First-principles data

Task: estimate the rev-vdW-DF2 result for ZrN [P63/mmc, hexagonal] (remark: doubtful).
Answer: mean Fermi velocity ⟨vF⟩ 4.574 10⁵ m/s

Q: What does r2SCAN give for BaPbSn2O6 [P4/mmm] (-0.5% uniaxial strain along [001])?
A: The calculated min. direct gap is 2.670 eV.

Q: What does PET-OMAD-S (machine-learned potential) give for berthierite (FeSb2S4) [Pnma, orthorhombic] (at 4 gigapascals)?
A: The V/N is 18 Å³/atom.
Experiment gives FeSb2S4 (Pnma) at ambient pressure a volume of 21.65 Å³/atom (diffraction).

Task: estimate the LDA result for SiGe [P63/mmc, hexagonal] (remark: doubtful).
Answer: D(E) averaged from about 0.2 eV below to about 0.2 eV above EF 0.335 states/eV per atom